Computed values

Ba8NiPt3 [R-3m]; PBEsol; isotropic aggregate VS 1.108 km/s; Debye temperature from elastic constants 106.0 K
ThOsH6 [R-3m], at 2 GPa; PBEsol (remark: without LO-TO splitting); ω_max(Γ) 2062 cm⁻¹
Sc2HfO2 [Immm], keeping the Sc2HfN2 lattice; AM05; density of states within about 0.2 eV of the Fermi energy 0.691 states/eV per atom
CsCl2 [I4/mmm]; PBEsol+D4 (remark: without LO-TO splitting); ω_max(Γ) 346 cm⁻¹
SrRhSi [P4/nmm], keeping the SrCoSi lattice; r2SCAN; density of states within about 0.2 eV of the Fermi energy 0.441 states/eV per atom
Ba2Ag2Se3 [C2/m]; r2SCAN; formation energy -1.41 eV atom⁻¹
Mg5SSe4 [I4/mmm], +1.5% biaxial strain parallel to (001); evGW@r²SCAN; calculated lowest direct band-gap energy E_dir 3.568 eV
CuAg2Al [I4/mmm]; r2SCAN; D_calc 8.404 g/cm3; ⟨dNN⟩ 2.766 Å; unit-cell parameter a 3.956 Å; unit-cell edge length c 7.734 Å; avg. NN distance at the Al site (12 neighbors) 2.776 Å
trilithium antimonide [Fm-3m]; MACE-MPA-0 (machine-learned potential); V/N 17.6 Å^3/atom [measured: volume 17.75 Å³/atom (diffraction)]
SnSiO4 [Pnc2]; r2SCAN; formation energy -2.23 eV atom⁻¹
Mg7Se2Te5 [R3m], +1.8% shear strain between [11-20] and [0001]; mBJ; calculated electronic band gap 2.94 eV
ferroelectric sodium nitrite, external pressure of 5 GPa; PBEsol+D3 (remark: without LO-TO splitting); ω_max(Γ) 1344 cm⁻¹ [measured: NaNO2 (ferroelectric, Imm2) at ambient pressure: highest zone-centre phonon 1320 cm⁻¹ (298 K, nu1 internal mode, A1; only TO frequencies listed)]
LaZrC [Pmmn]; PBEsol (remark: doubtful); direction-averaged Drude plasma frequency 3.121 eV
TiNb2Si2C5 [P3m1], on the lattice of ZrNb2Si2C5; r2SCAN; density of states within about 0.2 eV of the Fermi energy 0.369 states/eV per atom
CaZn3SeTe3 [R3m]; r2SCAN; unit-cell parameter a 4.382 Å; unit-cell edge length c 43.70 Å; D_calc 4.784 g/cm3; ⟨dNN⟩ 2.621 Å; shortest bond length from Zn to its first coordination sphere 2.465 Å; d_max from Zn to its first coordination shell 2.682 Å
Ba2RuTlO6 [Fm-3m]; rSCAN (remark: not the ground state; doubtful: it includes the strain energy of another functional's geometry); formation energy -1.95 eV atom⁻¹